Computed values

- RbLaSe2 [No. 166]: PBEsol+D3 Debye temperature ΘD from the average sound velocity 215.3 K
- KGaPbS4 [No. 82]: r2SCAN Debye temperature ΘD from the average sound velocity 173.1 K
- Sc2OsCu [No. 123]: HSEsol Debye temperature ΘD from the average sound velocity 341.6 K
- TiNb2Ga3 [No. 65], in the unit cell of TiV2Ga3: r2SCAN Debye temperature ΘD from the average sound velocity 432.5 K
- La2NiAs [No. 62]: PBEsol Debye temperature ΘD from the average sound velocity 240.4 K
- CsCl-type plutonium monosulfide: vdW-DF2 Debye temperature ΘD from the average sound velocity 200.3 K
- KHg2F5 [No. 71]: PBEsol Debye temperature ΘD from the average sound velocity 203.2 K
- ordered Cs0.5K0.5CaBi [No. 99]: PBEsol Debye temperature ΘD from the average sound velocity 131.5 K
- CoPdS2 [P-6m2]: PBEsol Debye temperature ΘD from the average sound velocity 358.8 K
- BeCd2Se2Te [P3m1]: r2SCAN Debye temperature ΘD from the average sound velocity 215.2 K
- ordered Mg0.2Hg0.8S [No. 186]: SevenNet-0+D3(BJ) (machine-learned potential) Debye temperature ΘD from the average sound velocity 149.7 K
- CdTiGa2 [No. 123]: PBEsol Debye temperature ΘD from the average sound velocity 349.4 K
- MnCo2Si [Fm-3m], on the lattice of MnRh2Si: PBEsol Debye temperature ΘD from the average sound velocity 428.4 K [experiment: unstrained MnCo2Si (Fm-3m): Debye temperature 520 K (calorimetric, low-temperature specific heat)]
- MnNi3Te2Se2 [No. 35]: PBEsol Debye temperature ΘD from the average sound velocity 226.5 K
- HfIrPd [No. 63]: PBEsol Debye temperature ΘD from the average sound velocity 264.3 K
- PtNiCu3Al5 [P4mm]: PBEsol (remark: doubtful) Debye temperature ΘD from the average sound velocity 375.6 K